LaSi2TaO8 (I-4m2), (1 0 0) face, 6.9-Å-thick slab; DFT-PBEsol; electron affinity 4.07 eV
MoW2Nb2 (C2/m), (1 0 0) face, 13.2-Å-thick slab; DFT-PBE; work function Φ 4.20 eV
FeB-type TiSi (Pnma), (100) surface, 12.9 Å film; DFT-PBEsol; surface energy σ 2.59 J/m²
NiAsSe (P213), (0 0 1) face, 8.8-Å-thick slab; DFT-PBE; work function Φ 4.81 eV
LaB2C2 (P4/mbm), P incorporated on the C sublattice (P_C), 25% P doping; DFT-PBEsol; mean density of states in a window of roughly ±0.4 eV centred on EF 0.223 states/eV per atom
NbHfN2 (P-6m2), W incorporated on the Nb sublattice (W_Nb), 11.1% W doping; DFT-PBE; lattice parameter a 3.040 Å; c lattice constant 5.566 Å; average nearest-neighbor distance at the 6-coordinate dopant site 2.179 Å; relative variation of the volume per atom -0.339 %
MgZn3O4 (R3m), (11-20) surface, 4.8 Å film; SevenNet-l3i5 (machine-learned potential); surface energy σ 1.02 J/m²
MoTaS4, P incorporated on the S sublattice (P_S) (next to 1 Mo and 2 Ta) in a sheet, 12.5% P doping; DFT-PBE; height difference Δz between the highest and lowest atoms 3.203 Å; average nearest-neighbor distance at the 3-coordinate dopant site 2.451 Å; change in the in-plane area per atom 0.192 %
MgZn2Cd3O6 (P3m1); AM05 (remark: doubtful: the gap is so narrow that the bands may be inverted); electron band mass 0.08 m0
AlBP2 (Pmc21); SCAN (remark: doubtful: it includes the strain energy of another functional's geometry); formation energy per atom -0.39 eV per atom
β-Ge3N4 (P63/m), (0001) surface, 4.7 Å film; WC; electron affinity 5.77 eV
ordered Si1.5Ge1.5N4 (Pm); PBE0@PBE; computed largest Eg near the Fermi energy 5.302 eV; computed electronic gap between occupied and empty levels 5.302 eV
hafnium diselenide (P-3m1), neutral Hf-site vacancy (V_Hf), in-plane strain: -1.5% biaxial, plane: (0001), cell size: 27 atoms, μ_Hf at the Hf-rich limit; PBE+D3(BJ); energy of formation 6.67 eV
face-centered cubic iridium, (1 1 0) face, 16.3-Å-thick slab; r²SCAN+rVV10; work function Φ 5.04 eV [experiment: work function 5.42 eV (single crystal, (110) face, recommended value from a review of measurements)]
chromium tantalate (Pmn21); hybrid DFT (HSE06); magnetic moment 0.50 μB per atom
titanium trisulfide (P21/m), two-dimensional structure, 2-layer-thick film; rev-vdW-DF2; electron affinity 5.32 eV
hcp cobalt; DFT-PBE; atomic volume 10.9 Å3/atom [experiment: volume 11.07 Å³/atom (diffraction)]
sodium tetrathiotantalate (P-43m), neutral Ta-site vacancy (V_Ta), simulation box of 32 atoms; DFT-PBEsol (remark: doubtful); computed largest Eg near the Fermi energy 1.069 eV
AlGaInAs3 (Cm), neutral In antisite on the Ga site (In_Ga), simulation box of 36 atoms; PBE+D3; computed largest Eg near the Fermi energy 0.348 eV; computed electronic gap between occupied and empty levels 0.348 eV
AlTaO4 (C2/m), (001) surface, 12.3 Å film; PBE0@PBE; valence band maximum below the vacuum level 8.52 eV
BeCdHgSe3 (P3m1), Au substituting for Hg, 1 in 4; DFT (r2SCAN) (remark: doubtful: the moment doesn't fit the electron count, so bands are partly filled on this k-mesh); total spin magnetic moment of the cell 0.777 μ_B; largest single-site spin moment (m_max) 0.140 μ_B
corundum-type indium sulfide, O incorporated on the S sublattice (O_S), sublattice concentration 1/18; DFT-PBE (remark: doubtful); computed electronic gap between occupied and empty levels 0.162 eV
NiPtSi (I-4m2), (1 0 0) face, 5.8-Å-thick slab; DFT-PBE; work function Φ 4.85 eV
TiTa2C3 (P-3m1); DFT-PBEsol; atomic volume 10.7 Å3/atom
BaGaBO3H2 (P63/m), Ge substituting for B, 25% Ge; DFT (r2SCAN); computed largest Eg near the Fermi energy 1.512 eV; computed electronic gap between occupied and empty levels 0.779 eV
orthorhombic platinum silicide (Pnma), (0 0 1) face, 5.9-Å-thick slab; DFT-PBE; mean density of states in a window of roughly ±0.2 eV centred on EF 0.528 states/eV per atom
ordered Sc0.5In0.5Co3N (P4/mmm), neutral N-site vacancy (V_N), 40-atom cell, chemical potentials of the pure elements; DFT-PBEsol; energy of formation 0.98 eV
copper(I) iodide (P3m1), two-dimensional structure, 2-layer-thick film; PBE+D3(BJ); electron band mass 0.30 m0
ordered Sc0.25Ga0.5Al0.25N (P-42m), neutral Al antisite on the Ga site (Al_Ga), 32-atom cell, chemical potentials of the pure elements; PET-OMat-S (machine-learned potential); energy of formation -1.79 eV
Pb2ZrTiO6 (Pm), N substituting for O (next to 2 Zr), 1 in 18; HSEsol; computed largest Eg near the Fermi energy 1.439 eV; computed electronic gap between occupied and empty levels 1.386 eV; total spin magnetic moment of the cell 1 μ_B; largest single-site spin moment (m_max) 0.541 μ_B
Ge10SiCP12, sheet; SevenNet-l3i5 (machine-learned potential); formation energy per atom 0.05 eV per atom
Nb2CN (R-3m), (11-20) face, 6.3-Å-thick slab; DFT-PBEsol; work function Φ 3.87 eV